First-principles data

PET-OMat-S (machine-learned potential) gives a neutral gallium-site vacancy in VMnCo4Ga2 (space group R-3m, no. 166) (32-atom cell, μi = μi(pure element)) an E_f of 2.88 eV. r2SCAN predicts that Cs2InBr4Cl (space group I4mm, no. 107) has a Hill shear modulus of 2.93 GPa, an E_Hill of 8.02 GPa, an elastic stiffness c11 of 14.22 GPa, an elastic stiffness c12 of 6.23 GPa, an elastic stiffness c13 of 8.51 GPa and an elastic stiffness c33 of 15.46 GPa. r2SCAN predicts that a (10-10)-oriented surface of In2Sn7 (space group P-31m, no. 162) (14.8-Å-thick slab) has an electronic DOS in a window of about ±0.2 eV centered on the Fermi energy of 0.456 states/eV per atom. HSE06 predicts that a sulfur-for-carbon substitution (next to 4 Si) in GeSi5C2 (space group P3m1, no. 156) (1 of 8 replaced) (remark: doubtful: it includes the strain energy of another functional's geometry) has a substitutional energy of -0.80 eV. Measurements on Cs2HgF4 (I4/mmm) find a = 4.625 Å (single crystal, single-crystal diffraction). HSE06 predicts that Cs2HgF4 (space group I4/mmm) has a lattice parameter a of 4.688 angstrom and a c of 14.57 angstrom. PET-OMAD-S (machine-learned potential) predicts that a neutral copper-on-tellurium antisite (next to 1 Cu, 1 Hg and 2 In) in CuHgInTe3 (space group Cm, no. 8) (36-atom cell, μi = μi(pure element)) has an E_f of 2.57 eV. r2SCAN predicts that SrCoAsO6 (space group P312) has a magnetic moment of 0.22 μ_B/atom. r2SCAN gives the (010) surface of Pb3Sn2S2Te3 (space group Cm) (6.5 Å film) an electron affinity of 3.94 eV. HSEsol predicts that Cs2Te3 (space group Immm) has a computed bandgap of 1.22 eV. BLYP gives the (101) surface of BaMg3La2 (space group P4/mmm) (11.4 Å film) a vacuum work function of 1.53 eV. r2SCAN+SOC predicts that a neutral Se vacancy in BaCu2GeS3Se (space group P1) (32-atom cell, from the pure elements) (remark: doubtful: it includes the strain energy of another functional's geometry) has an E_f of 1.66 eV. LDA predicts that Sn3GeSi9C (space group Cm, no. 8) (remark: doubtful: it includes the strain energy of another functional's geometry) has a heat of formation of 0.22 eV atom⁻¹. PET-OMat-S (machine-learned potential) gives Fe5PtPd3Ni (space group P4mm, no. 99) (remark: without LO-TO splitting) a highest-frequency Γ mode without LO–TO splitting of 249 cm-1. r2SCAN+SOC predicts that a germanium-for-gallium substitution (site 3 of 3) in ScRh6Ga5 (space group C2/m, no. 12) (1 of 15 replaced) has an electronic DOS in a window of about ±0.4 eV centered on the Fermi energy of 0.406 states/eV per atom. r2SCAN predicts that BaCrO4 (space group Cmcm, no. 63) (remark: doubtful) has an orientationally averaged effective hole mass (harmonic average) of 5.796 mₑ. As measured, undoped Ga2Se3 (β, Cc) has a band gap of 1.98 eV (300 K, indirect, optical absorption). HSE06 predicts that a calcium-for-gallium substitution (site 2 of 2) in β-Ga2Se3 (1 of 20 replaced) has a computed largest energy gap near the Fermi level of 1.153 eV, a computed energy separation between the highest filled and lowest empty states of 1.153 eV, a net magnetic moment of the simulation cell (spin only) of 1 Bohr magnetons and a highest spin magnetic moment among all atomic sites of 0.302 Bohr magnetons. HSE06 predicts that neutral carbon in an interstitial position in ScAsSe (space group I4/mmm, no. 139) (30-atom cell, μi = μi(pure element)) (remark: doubtful: it includes the strain energy of another functional's geometry) has an E_f of 4.04 eV. PBEsol gives a germanium-for-silicon substitution (site 1 of 3) in NbTi5Si6 (space group Immm, no. 71) (1 of 12 replaced) a substitutional energy of 0.24 eV. PBEsol gives In2GeS5 (space group P1, no. 1) an average volume per atom of 27.4 A^3/atom. HSE06 predicts that a (110)-oriented surface of Ge3Si (space group P21/m, no. 11) (10.1 Å thick hydrogen-passivated film) has a computed bandgap of 1.80 eV. PBEsol predicts that the (100) surface of Sr3GeO (space group Pnma) (7.1 Å film) has an E_vac − E_VBM of 2.02 eV. optPBE-vdW predicts that As substituting for Ge (next to 1 Ga and 2 Ge) in Ca3Ga2Ge4 (space group C2/m) (1 in 12) has an electronic DOS in a window of about ±0.4 eV centered on the Fermi energy of 0.262 states/eV per atom. HSE06 gives a tungsten-for-platinum substitution (site 1 of 2) in D0c Pt3Al (4.17% W-doped) an electronic DOS in a window of about ±0.4 eV centered on the Fermi energy of 0.362 states/eV per atom. r2SCAN gives Rh substituting for Ni in Ni (space group Fm-3m) (1 in 27) (remark: doubtful) a net magnetic moment of the simulation cell (spin only) of 20.85 Bohr magnetons. SCAN+rVV10 predicts that the (110) surface of Y4ScSe4 (space group I4/m) (18.5 Å film) has an electronic DOS in a window of about ±0.2 eV centered on the Fermi energy of 0.759 states/eV per atom. HISS gives a neutral indium-site vacancy (site 1 of 6) in In6AlAs4Sb3 (space group R3m, no. 160) (42-atom supercell) (remark: doubtful) a net magnetic moment of the simulation cell (spin only) of 0.500 Bohr magnetons and a highest spin magnetic moment among all atomic sites of 0.356 Bohr magnetons. PBEsol gives Mg2Rh3In (space group P4/mmm, no. 123) a lowest zone-centre optic mode frequency (negative when imaginary) of 102.3 cm-1. r2SCAN+rVV10+SOC predicts that a gallium-for-silicon substitution in Sc2AlSi2 (space group C2/m, no. 12) (1 of 12 replaced) (remark: doubtful: it includes the strain energy of another functional's geometry) has a substitutional energy of 0.46 eV. As measured, bulk BaSi2 (phase not stated) has a band gap of 1.3 eV (indirect, approximate). r2SCAN predicts that a (010)-oriented surface of BaSi2 (space group C2/m, no. 12) (10.4-Å-thick slab) has a computed bandgap of 0.00 eV. PBEsol predicts that a (110)-oriented surface of Ga2PSb (space group I-42d, no. 122) (12.3-Å-thick slab) has a surface formation energy of 0.69 J/m^2. r2SCAN+rVV10 predicts that a (10-10)-oriented surface of NiCu2Zn3 (space group P-3m1, no. 164) (3.5-Å-thick slab) has a vacuum work function of 4.02 eV. PET-OMat-S (machine-learned potential) gives a neutral nickel-site vacancy in Ru2NiCuAl2 (space group P4mm, no. 99) (24-atom cell, μi = μi(pure element)) an E_f of 1.13 eV.